Computed values

| crystal | space group | case | method | result | experimental value |
|---|---|---|---|---|---|
| Pd3InC | Pm-3m, No. 221 | - | r2SCAN meta-GGA | density ρ 10.19 g cm⁻³; ⟨d_NN⟩ 2.260 angstrom; unit cell dimension a 4.173 angstrom; average Pd-site bond length (2 nearest neighbors) 2.087 angstrom | - |
| KTlIn2F4 | Pm, No. 6 | - | r2SCAN meta-GGA | density ρ 5.756 g cm⁻³; ⟨d_NN⟩ 2.376 angstrom; unit cell dimension a 5.785 angstrom; unit-cell edge length b 4.697 angstrom; c 5.840 angstrom; conventional-cell β 93.46 ° | - |
| Ba2PdH4 | I4/mmm | - | r2SCAN meta-GGA | density ρ 5.141 g cm⁻³; ⟨d_NN⟩ 2.201 angstrom; unit cell dimension a 4.085 angstrom; c 14.91 angstrom; average Ba-site bond length (8 nearest neighbors) 2.762 angstrom | - |
| TiMo2Sn | Ama2, No. 40 | - | r2SCAN meta-GGA | density ρ 8.914 g cm⁻³; ⟨d_NN⟩ 2.618 angstrom; unit cell dimension a 5.146 angstrom; unit-cell edge length b 7.182 angstrom; c 7.227 angstrom; average Mo-site bond length (14 nearest neighbors) 2.969 angstrom | - |
| Li2AgPSe2S2 | Fmm2 | - | r2SCAN meta-GGA | density ρ 3.615 g cm⁻³; ⟨d_NN⟩ 2.259 angstrom; unit cell dimension a 8.091 angstrom; unit-cell edge length b 8.198 angstrom; c 10.38 angstrom; average S nearest-neighbor distance 2.058 angstrom | - |
| ordered In0.75Al0.25As | R3m, No. 160 | - | r2SCAN meta-GGA | density ρ 5.156 g cm⁻³; ⟨d_NN⟩ 2.568 angstrom; unit cell dimension a 4.241 angstrom; c 41.62 angstrom; average As-site bond length (4 nearest neighbors) 2.600 angstrom | - |
| InSbTe2Se | P21/m | - | r²SCAN+D3(BJ) | density ρ 5.573 g cm⁻³; ⟨d_NN⟩ 2.686 angstrom; unit cell dimension a 6.528 angstrom; unit-cell edge length b 6.127 angstrom; c 8.610 angstrom; conventional-cell β 99.00 ° | - |
| Li4MgN2 | R-3m, No. 166 | - | r2SCAN meta-GGA | density ρ 1.766 g cm⁻³; ⟨d_NN⟩ 2.026 angstrom; unit cell dimension a 3.613 angstrom; c 19.99 angstrom; average Mg-site bond length (2 nearest neighbors) 1.964 angstrom | - |
| TiBr2 | R3m | - | HSE06+D3 | density ρ 5.046 g cm⁻³; ⟨d_NN⟩ 2.585 angstrom; unit cell dimension a 3.408 angstrom; c 20.38 angstrom; average Br-site bond length (3 nearest neighbors) 2.585 angstrom | TiBr2 (CdI2 type, P-3m1): density = 4.66 g/cm³ (X-ray diffraction) |
| ordered LaIn0.5Al0.5 | P4/mmm, No. 123 | - | r2SCAN meta-GGA | density ρ 5.936 g cm⁻³; ⟨d_NN⟩ 3.344 angstrom; unit cell dimension a 3.870 angstrom; c 7.839 angstrom; average Al-site bond length (8 nearest neighbors) 3.323 angstrom | - |
| Al4P3N | Pm-3m | - | r2SCAN meta-GGA | density ρ 3.120 g cm⁻³; ⟨d_NN⟩ 2.427 angstrom; unit cell dimension a 4.854 angstrom; mean separation ⟨d⟩ between nitrogen and its 6 closest neighbors 2.427 angstrom; mean separation ⟨d⟩ between phosphorus and its 6 closest neighbors 2.427 angstrom | - |
| LuNbSe4 | P2/c, No. 13 | - | HSE06 hybrid DFT | density ρ 6.630 g cm⁻³; ⟨d_NN⟩ 2.566 angstrom; unit cell dimension a 6.498 angstrom; unit-cell edge length b 6.887 angstrom; c 6.739 angstrom; conventional-cell β 104.1 ° | - |
| ZrHf2B6 | P6/mmm | - | r2SCAN meta-GGA | density ρ 9.467 g cm⁻³; ⟨d_NN⟩ 2.042 angstrom; unit cell dimension a 5.448 angstrom; c 3.501 angstrom; average Zr-site bond length (12 nearest neighbors) 2.528 angstrom | - |
| Hg3CdTe4 | P-43m | - | r2SCAN meta-GGA | density ρ 7.168 g cm⁻³; ⟨d_NN⟩ 2.843 angstrom; unit cell dimension a 6.571 angstrom; average Hg-site bond length (4 nearest neighbors) 2.847 angstrom | - |
| LaRhIn5 | P4/mmm | - | r2SCAN meta-GGA | density ρ 8.008 g cm⁻³; ⟨d_NN⟩ 2.931 angstrom; unit cell dimension a 4.707 angstrom; c 7.637 angstrom; average Rh-site bond length (8 nearest neighbors) 2.772 angstrom | a = 4.673, c = 7.59 Å (single crystal, single-crystal X-ray diffraction) |
| L12 Fe3Pt | Pm-3m, No. 221 | (110) in-plane biaxial strain of -2.4% | r2SCAN meta-GGA | density ρ 11.55 g cm⁻³; ⟨d_NN⟩ 2.584 angstrom; minimum first-shell coordination distance d_min of Pt 2.584 angstrom; maximum first-shell bond length around platinum 2.760 angstrom; out-of-plane strain ε_⊥ for the (110) orientation 4.236 % | - |
| Fe2NiGa inverse Heusler alloy | - | - | r2SCAN meta-GGA | density ρ 8.519 g cm⁻³; ⟨d_NN⟩ 2.477 angstrom; unit cell dimension a 5.721 angstrom; average Ga-site bond length (8 nearest neighbors) 2.477 angstrom | a = 5.776 Å (inverse Heusler, Hg2CuTi type, XRD refinement) |
| Ni6TaSb | Cmmm, No. 65 | - | r2SCAN meta-GGA | density ρ 11.11 g cm⁻³; ⟨d_NN⟩ 2.569 angstrom; unit cell dimension a 5.165 angstrom; unit-cell edge length b 7.332 angstrom; c 5.170 angstrom; average Ta-site bond length (12 nearest neighbors) 2.582 angstrom | - |
| silver indium telluride | P3m1, No. 156 | - | r2SCAN meta-GGA | density ρ 5.768 g cm⁻³; ⟨d_NN⟩ 2.775 angstrom; unit cell dimension a 4.604 angstrom; c 7.495 angstrom; average Te-site bond length (4 nearest neighbors) 2.827 angstrom | AgInTe2 (chalcopyrite, I-42d): density = 6.12 g/cm³ (X-ray) |
| BaHgGa2Al | I-4m2, No. 119 | - | r2SCAN meta-GGA | density ρ 7.095 g cm⁻³; ⟨d_NN⟩ 2.840 angstrom; unit cell dimension a 4.562 angstrom; c 11.34 angstrom; average Hg-site bond length (4 nearest neighbors) 2.746 angstrom | - |
| LiAlI4 | I-4 | - | r2SCAN meta-GGA | density ρ 3.624 g cm⁻³; ⟨d_NN⟩ 2.596 angstrom; unit cell dimension a 6.552 angstrom; c 11.56 angstrom; average Li-site bond length (4 nearest neighbors) 2.791 angstrom | - |
| HgAs4Sb4S | R3m, No. 160 | - | DFT (PBEsol) | density ρ 5.559 g cm⁻³; ⟨d_NN⟩ 2.653 angstrom; unit cell dimension a 3.929 angstrom; c 68.34 angstrom; average As-site bond length (4 nearest neighbors) 2.840 angstrom | - |
| Re5S6Se4 | Cm | - | r²SCAN+D3(BJ) | density ρ 8.427 g cm⁻³; ⟨d_NN⟩ 2.402 angstrom; unit cell dimension a 12.84 angstrom; unit-cell edge length b 3.114 angstrom; c 14.76 angstrom; conventional-cell β 106.0 ° | - |
| D022 titanium trialuminide | - | - | DFT (PBEsol) | density ρ 3.433 g cm⁻³; ⟨d_NN⟩ 2.700 angstrom; unit cell dimension a 3.818 angstrom; c 8.548 angstrom; average Al-site bond length (12 nearest neighbors) 2.810 angstrom | density = 3.3 g/cm³, a = 3.849 Å (tetragonal) |
| B3 beryllium sulphide | - | - | r2SCAN meta-GGA | density ρ 2.364 g cm⁻³; ⟨d_NN⟩ 2.108 angstrom; unit cell dimension a 4.869 angstrom; average S-site bond length (4 nearest neighbors) 2.108 angstrom | density = 2.36 g/cm³ (ZnS type), a = 4.87 Å (zinc blende (B3), powder, 300 K, energy-dispersive x-ray diffraction) |
| yttria | R-3c, No. 167 | - | HSE06 hybrid DFT | density ρ 5.181 g cm⁻³; ⟨d_NN⟩ 2.232 angstrom; unit cell dimension a 5.767 angstrom; c 15.08 angstrom; mean separation ⟨d⟩ between yttrium and its 6 closest neighbors 2.289 angstrom | Y2O3 (cubic, Ia-3): density = 5 g/cm³ |
| NaLiZnSe2 | P3m1 | - | r2SCAN meta-GGA | density ρ 4.034 g cm⁻³; ⟨d_NN⟩ 2.559 angstrom; unit cell dimension a 4.134 angstrom; c 7.045 angstrom; d_avg (Se site to first-shell neighbours) 2.502 angstrom | - |
| cesium dititanate | C2/m, No. 12 | - | r2SCAN meta-GGA | density ρ 4.537 g cm⁻³; ⟨d_NN⟩ 2.092 angstrom; unit cell dimension a 11.41 angstrom; unit-cell edge length b 3.847 angstrom; c 7.511 angstrom; conventional-cell β 101.3 ° | - |
| Ni2CuAl | Pmmm, No. 47 | - | r2SCAN meta-GGA | density ρ 7.664 g cm⁻³; ⟨d_NN⟩ 2.461 angstrom; unit cell dimension a 2.703 angstrom; unit-cell edge length b 3.151 angstrom; c 5.288 angstrom; average Ni-site bond length (12 nearest neighbors) 2.532 angstrom | - |
| ordered CaZn0.5Cd0.5Si | C2/m, No. 12 | - | r2SCAN meta-GGA | density ρ 3.897 g cm⁻³; ⟨d_NN⟩ 2.694 angstrom; unit cell dimension a 18.07 angstrom; unit-cell edge length b 4.325 angstrom; c 7.534 angstrom; conventional-cell β 114.6 ° | - |
| L21 TiCo2Ga | - | (001) in-plane biaxial strain of +1.5% | r2SCAN meta-GGA | density ρ 7.926 g cm⁻³; ⟨d_NN⟩ 2.521 angstrom; minimum first-shell coordination distance d_min of Co 2.521 angstrom; maximum first-shell bond length around cobalt 2.521 angstrom; out-of-plane strain ε_⊥ for the (001) orientation -1.432 % | - |
| Ti6CdCu2 | Fmmm, No. 69 | - | r2SCAN meta-GGA | density ρ 5.996 g cm⁻³; ⟨d_NN⟩ 2.742 angstrom; unit cell dimension a 4.139 angstrom; unit-cell edge length b 11.28 angstrom; c 12.50 angstrom; mean separation ⟨d⟩ between cadmium and its 12 closest neighbors 2.869 angstrom | - |